Simulation summary

We ran PBE+D3 on a two-dimensional crystal of Sb2Te3 (R-3m) (layer count 1) and found that its E_vac − E_VBM is 4.9 eV.
When a neutral Zn vacancy in Zn2HfO4 (Fd-3m) (28-atom cell, from the pure elements) is calculated with SevenNet-l3i5 (machine-learned potential), the energy of formation is 5.2 eV.
When a substitutional sulfur impurity at the fluorine site in Cs2NaYF6 (Fm-3m) (16.7% S-doped) is calculated with PBE, the calculated maximum gap around the Fermi energy is 3.829 eV and the calculated ε(lowest unoccupied) − ε(highest occupied) is 0.000 eV.
We ran PBE on a neutral Pb vacancy in Li4PbSe2I2 (P4/mmm) (36-atom cell) (remark: doubtful: the moment doesn't fit the electron count, so bands are partly filled on this k-mesh) and found that its calculated maximum gap around the Fermi energy is 1.425 eV and its calculated ε(lowest unoccupied) − ε(highest occupied) is 0.000 eV.
When a (001)-oriented surface of Pt2Mo-type VNi2 (7.5-Å-thick slab) is calculated with PBE, the work function φ is 4.5 eV.
When K8Se3S (Pm-3m) is calculated with PBE, the crystal density is 2.132 g/cm3, the average nearest-neighbor distance ⟨dNN⟩ is 3.296 Å, the unit cell dimension a is 7.681 Å, the average bond length from Se to its 8 closest atoms is 3.341 Å and the average bond length from S to its 8 closest atoms is 3.281 Å.
We ran SCAN on a neutral germanium-on-tin antisite in SnGe7Si2 (Cm) (pure-element reservoirs, 40-atom supercell) (remark: doubtful: it includes the strain energy of another functional's geometry) and found that its energy of formation is -0.4 eV.
We ran PBE on CsPbBrCl2 perovskite (P4/mmm) and found that its calculated energy gap is 1.9 eV. When CsPbBrCl2 (alloy, Pnma) is measured, the band gap is 2.88 eV.